First-principles data

Q: What does r2SCAN give for LiCaMgSiN3 (C2/m)?
A: The volume is 11.6 Å³/atom.

Q: What does r2SCAN give for ErZnF5 (P21/m)?
A: The volume is 12.8 Å³/atom.

Task: estimate the r2SCAN result for Ca2Co3Ge5 (C2/c).
Answer: volume 16.3 Å³/atom

Q: What does r2SCAN+rVV10 give for CoFeO2(OH)2 (Pm)?
A: The volume is 7.6 Å³/atom.

Task: estimate the PBE result for RbLaO2 (P63/mmc).
Answer: volume 20.2 Å³/atom
In experiments on RbLaO2 (R-3m), the volume is 19.82 Å³/atom (diffraction).

Q: What does r2SCAN give for Cs2KCuF6 (Fm-3m)?
A: The volume is 17.9 Å³/atom.

Q: What does r2SCAN give for Zr5AlSb3 (P63/mcm)?
A: The volume is 21.2 Å³/atom.

Task: estimate the r2SCAN result for RbNaRu2O6 (R3).
Answer: volume 16.3 Å³/atom